B3LYP predicts that cubic Au<sub>4</sub>NF (No. 215) (P = 5 GPa) has a theoretical E<sub>g</sub>^dir of 1.188 eV.
HSE06 predicts that cubic lead(II) titanate (No. 221) has a theoretical E<sub>g</sub>^dir of 2.719 eV.
HSE06@PBE predicts that monoclinic AgBiO<sub>2</sub> (No. 12) (uniaxial strain ε = +1.2% along [001]) has a theoretical E<sub>g</sub>^dir of 3.055 eV.
GFN1-xTB (tight binding) gives 2H-SiC (P63mc) (+0.75% biaxial strain in the (10-10) plane) a theoretical E<sub>g</sub>^dir of 4.153 eV. Experiment gives unstrained SiC (3C, F-43m) a smallest direct gap of 6.0 eV (298 K).
PBEsol gives Ga8PAs6Sb (Pmm2) a theoretical E<sub>g</sub>^dir of 0.311 eV.
HSE06@PBE gives monoclinic ordered Cd<sub>0.25</sub>Hg<sub>0.25</sub>Zn<sub>0.5</sub>Te (No. 8) a theoretical E<sub>g</sub>^dir of 1.049 eV.
r2SCAN predicts that monoclinic ordered In<sub>0.5</sub>Al<sub>1.5</sub>O<sub>3</sub> (No. 8) has a theoretical E<sub>g</sub>^dir of 4.261 eV.
HSEsol gives Ga2AlN3 (P3m1) (+2% biaxial strain in the (0001) plane) a theoretical E<sub>g</sub>^dir of 3.361 eV. Measurements on Ga2AlN3 (alloy, P63mc) find a band gap of 4.09 eV (film, photoluminescence peak).
PBEsol+D3(BJ)-ATM gives alpha-quartz SiO2 (P3221) (+3% biaxial strain in the (0001) plane) a theoretical E<sub>g</sub>^dir of 6.014 eV. Experimentally, unstrained SiO2 (P42/mnm) has an optical gap of 8.75 eV (single crystal, 290 K, optical absorption threshold).
r2SCAN gives SnHfSi2O8 (C2) a theoretical E<sub>g</sub>^dir of 4.002 eV.
HSEsol predicts that a 2D sheet of Bi<sub>2</sub>SSe<sub>2</sub> has a theoretical E<sub>g</sub>^dir of 1.705 eV.
HSE03 gives rhombohedral CuAsF<sub>4</sub> (No. 166) a theoretical E<sub>g</sub>^dir of 1.854 eV.
HSE06@PBE gives trigonal PbAs<sub>2</sub>CSe<sub>5</sub> (No. 156) a theoretical E<sub>g</sub>^dir of 0.344 eV.
BLYP predicts that LiCa3MgB3N6 (R-3m) has a theoretical E<sub>g</sub>^dir of 2.607 eV.
PBE predicts that orthorhombic dipotassium triselenide (No. 36) has a theoretical E<sub>g</sub>^dir of 0.826 eV.
B3LYP predicts that CdZn4Se5 (R3m) has a theoretical E<sub>g</sub>^dir of 2.214 eV. In experiments on Cd0.2Zn0.8Se (alloy, zincblende, F-43m), the band gap is 2.37 eV (film, 300 K, spectroscopic ellipsometry).
PBE+D3 gives cubic ordered Sn<sub>0.75</sub>Si<sub>0.25</sub>C (No. 215) ((001) plane strained biaxially by +1.6%) a theoretical E<sub>g</sub>^dir of 1.773 eV.
HSE06 gives orthorhombic YSc<sub>2</sub>N<sub>3</sub> (No. 63) a theoretical E<sub>g</sub>^dir of 1.548 eV.
PBE predicts that a 2D sheet of PbZnTe<sub>2</sub> has a theoretical E<sub>g</sub>^dir of 1.383 eV.
HSE06 predicts that a 2D sheet of ordered Hf<sub>0.5</sub>Zr<sub>0.5</sub>Se<sub>2</sub> (uniaxial ε = +3% along the shortest lattice translation) has a theoretical E<sub>g</sub>^dir of 1.132 eV.
HSE06@PBE gives hexagonal ordered Sn<sub>0.5</sub>Si<sub>0.5</sub>C (No. 186) ((0001) plane strained biaxially by -1.6%) a theoretical E<sub>g</sub>^dir of 3.020 eV.
HSE06@PBE gives monoclinic ordered CdS<sub>0.5</sub>Se<sub>0.25</sub>Te<sub>0.25</sub> (No. 6) a theoretical E<sub>g</sub>^dir of 1.065 eV.
AM05 gives trigonal YAlBN<sub>3</sub> (No. 156) a theoretical E<sub>g</sub>^dir of 2.194 eV.
HSE06@PBE gives tetragonal ordered Hf<sub>0.5</sub>Zr<sub>0.5</sub>O<sub>2</sub> (No. 123) a theoretical E<sub>g</sub>^dir of 5.241 eV.
mBJ gives SnSi3 (Fmm2) a theoretical E<sub>g</sub>^dir of 0.895 eV.
PBE0@PBE gives monoclinic GaAlO<sub>3</sub> (No. 8) ((100) plane strained biaxially by +3%) a theoretical E<sub>g</sub>^dir of 5.666 eV. As measured, GaAlO3 (alloy, R-3c) has a band gap of 6.45 eV (film, XPS energy-loss onset).
HSE06 gives trigonal Sn<sub>3</sub>S<sub>2</sub>Se<sub>4</sub> (No. 156) a theoretical E<sub>g</sub>^dir of 1.701 eV.
PBEsol predicts that rhombohedral ordered Sc<sub>0.75</sub>In<sub>0.25</sub>N (No. 166) has a theoretical E<sub>g</sub>^dir of 1.598 eV.
HSE06@PBE gives wurtzite beryllium selenide (+3% biaxial strain parallel to (0001), zero out-of-plane strain) a theoretical E<sub>g</sub>^dir of 4.598 eV. In experiments on unstrained BeSe (zincblende, F-43m), the smallest direct gap is 5.5 eV (direct gap at zone centre).
SCAN gives rhombohedral Ga<sub>3</sub>BP<sub>4</sub> (No. 160) a theoretical E<sub>g</sub>^dir of 0.974 eV.
PBEsol gives orthorhombic ordered PbHf<sub>0.5</sub>Ti<sub>0.5</sub>O<sub>3</sub> (No. 25) (uniaxial strain ε = -0.75% along [010]) a theoretical E<sub>g</sub>^dir of 2.249 eV.
PBEsol gives trigonal Hf<sub>2</sub>As<sub>2</sub>S (No. 164) a theoretical E<sub>g</sub>^dir of 0.711 eV.